DFT (PBEsol) run on orthorhombic CuAlF4 (Cmmm, orthorhombic) finished: heat of formation = -2.51 eV/atom
PW91 run on orthorhombic CrWN2 (Pmm2, orthorhombic), uniaxially strained by -1% along [010] finished: D(E) averaged from about 0.2 eV below to about 0.2 eV above E_F = 0.614 states/eV per atom, mean carrier speed at the Fermi energy = 3.393 10⁵ m/s
hybrid DFT (HSE06) run on BaPbSn2F8, sheet, in-plane ε_xx = ε_yy = -1.5% finished: ionization potential (IP) = 6.80 eV
DFT (PBE) run on rhombohedral TiMoC (R3m, rhombohedral) finished: product of resistivity and electron mean free path in the ab plane = 14.76 10⁻¹⁶ Ω m², ρλ figure of merit for c-axis transport = 12.01 10⁻¹⁶ Ω m²
PW91 run on rhombohedral Al4C3, biaxial ε_∥ = +0.8%, (0001) plane finished: volume per atom = 11.8 Å^3/atom; vs measured: unstrained Al4C3 (R-3m): volume = 11.42 Å³/atom (diffraction)
rev-vdW-DF2 run on TiMoTe4 (P-6m2) finished: density ρ = 6.945 g cm⁻³, average nearest-neighbor distance = 2.756 angstrom, lattice parameter along the a axis = 3.623 angstrom, c-axis lattice parameter = 13.76 angstrom, avg. NN distance at the Ti site (6 neighbors) = 2.765 angstrom
rigid-ion Morse (force field) run on monoclinic Mg4ZrGeO8 (C2/m, monoclinic) finished: Hill shear modulus = 64.65 GPa, VRH-averaged elastic modulus E = 169.7 GPa, ν (Hill average) = 0.312, longitudinal wave speed c_L in a polycrystal = 7.616 km/s, aggregate shear-wave velocity V_S = 3.979 km/s, Debye characteristic temperature from elastic data = 590.5 K
CHGNet 0.3.0 (machine-learned potential) run on orthorhombic TiNi (Pmma, orthorhombic), under 9 GPa pressure finished: volume per atom = 12.6 Å^3/atom; vs measured: TiNi (P21/m) at ambient pressure: volume = 13.73 Å³/atom (diffraction)
r²SCAN+SOC run on SrCu2O3 (Cmmm), at 3 GPa finished: D(E) averaged from about 0.2 eV below to about 0.2 eV above E_F = 0.302 states/eV per atom
SevenNet-0 (machine-learned potential) run on Cs2PbHgBr6 (P4/mmm) finished: K_0 = 21 GPa
PET-OMat-S (machine-learned potential) run on trigonal ordered Hg0.5Zn0.5S (P3m1, trigonal) (remark: without LO-TO splitting) finished: highest Γ-point phonon frequency = 316 cm^-1
DFT (LDA) run on Ga3Al3PAs5 (P3m1) finished: aggregate shear-wave velocity V_S = 3.177 km/s, Debye characteristic temperature from elastic data = 375.9 K
DFT (PBE) run on RbRu2Ge2 (Fddd), -1% biaxial strain in the (100) plane finished: volume per atom = 22.1 Å^3/atom
hybrid DFT (HSE06) run on BN, sheet, in-plane ε_xx = ε_yy = +1.6% finished: calculated bandgap = 5.65 eV
DFT (r2SCAN) run on zinc-blende GaSb (F-43m, cubic), in the AlSb lattice finished: ν (Hill average) = 0.215, longitudinal wave speed c_L in a polycrystal = 4.156 km/s, aggregate shear-wave velocity V_S = 2.504 km/s, Debye characteristic temperature from elastic data = 266.9 K; vs measured: unstrained GaSb (F-43m): longitudinal speed of sound = 4.3 km/s, transverse speed of sound = 2.52 km/s, Debye temperature = 265 K; unstrained GaSb (zincblende, F-43m): Poisson's ratio = 0.31
DFT (PBE) run on tetragonal ordered Cd0.5Zn0.5Se (P-4m2, tetragonal) finished: volume per atom = 26.6 Å^3/atom
DFT (PBE) run on B1 InN finished: K_0 = 159 GPa; vs measured: bulk modulus = 170 GPa
DFT (PBE) run on orthorhombic Ba2GaPO6 (Pmm2, orthorhombic), in the Ba2GaVO6 lattice finished: average nearest-neighbor distance = 1.964 angstrom, avg. NN distance at the P site (5 neighbors) = 1.734 angstrom
rev-vdW-DF2 run on rhombohedral SnZnS2 (R3m, rhombohedral), biaxial ε_∥ = -2.4%, (0001) plane (remark: doubtful) finished: c-axis lattice parameter = 23.64 angstrom, ε_⊥ (normal to the (0001) plane) = 1.701 %
WC run on orthorhombic Ru2IrNi (Pmm2, orthorhombic), uniaxially strained by +1% along [100] finished: D(E) averaged from about 0.2 eV below to about 0.2 eV above E_F = 1.166 states/eV per atom, mean carrier speed at the Fermi energy = 3.149 10⁵ m/s
rev-vdW-DF2 run on InB3N4 (P-6m2) finished: heat of formation = 0.75 eV/atom
DFT (LDA) run on cubic HfO2 (Fm-3m, cubic) finished: stiffness matrix element C44 = 77.03 GPa, ν (Hill average) = 0.310, longitudinal wave speed c_L in a polycrystal = 6.381 km/s, aggregate shear-wave velocity V_S = 3.346 km/s, Debye characteristic temperature from elastic data = 510.6 K; vs measured: HfO2 (P21/c): Debye temperature = 484 K (polycrystal, from elastic constants, from sonic-resonance elastic moduli); HfO2 (phase not stated): Poisson's ratio = 0.2
PET-OMAD-S (machine-learned potential) run on monoclinic BaSrPd4As4 (C2/m, monoclinic) finished: softest optical mode frequency at q = 0 (negative if unstable) = 12.55 cm^-1
mBJ run on monoclinic ordered Ge1.5Si1.5N4 (Pm, monoclinic), biaxial ε_∥ = -3%, (001) plane (remark: doubtful) finished: directionally averaged hole effective mass (harmonic mean) = 4.553 mₑ
DFT (PBE) run on orthorhombic In2GaN3 (Imm2, orthorhombic) (remark: without LO-TO splitting) finished: highest Γ-point phonon frequency = 589 cm^-1
SevenNet-l3i5 (machine-learned potential) run on orthorhombic SnGeHfSiO8 (Imm2, orthorhombic) finished: heat of formation = -2.24 eV/atom
DFT (PBEsol) run on orthorhombic Ca2RuO4 (Cmce, orthorhombic), uniaxially strained by -1.5% along [010] finished: calculated bandgap = 0.00 eV
DFT (PBE) run on tetragonal Ba2AsVO6 (P4/mmm, tetragonal) finished: density ρ = 6.206 g cm⁻³, average nearest-neighbor distance = 2.133 angstrom, lattice parameter along the a axis = 4.036 angstrom, c-axis lattice parameter = 8.158 angstrom, avg. NN distance at the As site (6 neighbors) = 2.087 angstrom
DFT (r2SCAN) run on SiO2 (C2221), +1% biaxial strain in the (001) plane (remark: doubtful) finished: ε_⊥ (normal to the (001) plane) = 0.091 %
DFT (PBEsol) run on tetragonal TiRh (P4/mmm, tetragonal), biaxial ε_∥ = -1%, (110) plane finished: D(E) averaged from about 0.2 eV below to about 0.2 eV above E_F = 1.256 states/eV per atom, mean carrier speed at the Fermi energy = 3.492 10⁵ m/s
DFT (LDA) run on trigonal TiTaTe4 (P-3m1, trigonal), uniaxially strained by -3% along [11-20] finished: volume per atom = 24.6 Å^3/atom
DFT (PBEsol) run on hexagonal La2Pd4Ga3Al3 (P6/mmm, hexagonal) finished: D(E) averaged from about 0.4 eV below to about 0.4 eV above E_F = 0.436 states/eV per atom, Hill shear modulus = 53.63 GPa, VRH-averaged elastic modulus E = 139.3 GPa, stiffness matrix element C11 = 175.3 GPa, stiffness matrix element C12 = 72.52 GPa, stiffness matrix element C13 = 84.23 GPa